HSE06 gives ScGaSi2O7 (C2) (remark: doubtful: the cell and its end members may not have kept one structure) an alloy formation enthalpy from the C2/m parent compounds Sc2Si2O7 and Ga2Si2O7 of 7.268 meV atom⁻¹. r2SCAN predicts that Zn2ZrTiSn2O10 (Cm) has a volume per atom of 12.8 Å^3/atom. optPBE-vdW gives a La dopant on a Ba site (LaBa) (10-fold site) in BaS3 (P2_12_12, #18) (substitution level 1/8) a largest atomic spin magnetic moment of 0.069 μB. PBEsol predicts that a neutral vacancy on the Ga sublattice (VGa) in Ta5GaB2 (Fmmm, #69) (32-atom cell, μ_i = μ_i(pure element)) has a formation energy E_f of 4.09 eV. HSE06 gives a (110)-oriented Sr2CaAu surface (Pnma, #62) (slab thickness = 9.4 Å) a theoretical E_g of 0.00 eV. PBEsol+DMFT gives YFe4As2 (P4_2/mnm, #136) a theoretical E_g of 0.00 eV. MS-PBEl gives neutral antisite Al on the Mn sublattice (Al_Mn) in TaVMn2Ir2Al2 (P-4m2, #115) (32-atom cell, μ_i = μ_i(pure element)) (remark: doubtful: it includes the strain energy of another functional's geometry) a formation energy E_f of 1.52 eV. HSE06 gives BaVF6 (R-3, #148) a largest atomic spin magnetic moment of 0.954 μB. r2SCAN gives CoSn2 (I4/mcm) a volume per atom of 18.0 Å^3/atom. In experiments on it, the volume is 18.42 Å³/atom (diffraction). r2SCAN+SOC gives the (110) surface of SrMg4 (I4/m) (15.2 Å film) a WF of 3.76 eV. r2SCAN+D3(BJ)-ATM gives cubic Sc2O3 (Ia-3, #206) a heat of formation of -3.91 eV per atom. When it is measured, the formation enthalpy is -1910.6 kJ/mol. HSE06 predicts that a (100)-oriented Y4CuIn surface (P2_1/m, #11) (slab thickness = 10.4 Å) has a density of states within about 0.2 eV of the Fermi energy of 0.886 states/eV per atom. PBEsol gives S substituting for N (site 3 of 4) in HfTi5N6 (P4/mmm) (1 in 24) a ΔE_sub of 2.51 eV. PBEsol predicts that a neutral interstitial O atom (O_i) in TaNb3Co6Cu2 (Cm, #8) (36-atom cell, μ_i = μ_i(pure element)) has a formation energy E_f of -2.46 eV. PBEsol gives the (100) surface of WTiSi2 (Pmn21) (4.0 Å film) a density of states within about 0.2 eV of the Fermi energy of 0.889 states/eV per atom. rVV10 gives Sr4Pd4Au4As4Bi3Sb (I4mm, #107) (remark: doubtful: it includes the strain energy of another functional's geometry) a heat of formation of -0.50 eV per atom. PBEsol gives a neutral vacancy on the C sublattice (VC) (site 3 of 6) in Hf3ZrC3N (Cm, #8) (48 atoms/cell) (remark: doubtful: it relaxed to a cell whose proportions differ from the given one's by over 8%) a density of states within about 0.4 eV of the Fermi energy of 0.190 states/eV per atom. r2SCAN predicts that a (110) film of Zr4NS (about 8 Å thick ({100} on the underlying tetragonal axes)) has a density of states within about 0.2 eV of the Fermi energy of 0.916 states/eV per atom. HSE06 gives the (100) surface of WMoC2 (Imm2) (4.3 Å film) a WF of 4.40 eV. HSE06 gives a neutral vacancy on the O sublattice (VO) (next to 1 Ge) in Cd4SnGeO8 (C2/m, #12) (28 atoms/cell) a maximum displacement of a host atom from its unrelaxed position of 0.386 Å. HSE06 predicts that a Ni dopant on a Fe site (NiFe) (16-fold site) in HfFe5 (F-43m, #216) (substitution level 1/20) (remark: doubtful: it includes the strain energy of another functional's geometry) has a ΔE_sub of 0.67 eV. optB88-vdW predicts that neutral antisite Ge on the Ru sublattice (GeRu) in MgLaRu2Ge2 (P4mm, #99) (24-atom cell, μ_i = μ_i(pure element)) (remark: doubtful: it includes the strain energy of another functional's geometry) has a formation energy E_f of 1.84 eV. LDA predicts that a (11-20)-oriented Cd5STe4 surface (R3m, #160) (slab thickness = 6.8 Å) (remark: doubtful: it includes the strain energy of another functional's geometry) has a surface energy σ of 0.35 J m-2. r2SCAN gives TaMoSi (P-62m) a unit-cell edge length a of 6.911 Å, a c of 3.314 Å, a crystallographic density D_x of 11.08 g/cm³, a mean nearest-neighbor separation of 2.556 Å and a minimum atomic pair distance r_min of 2.441 Å.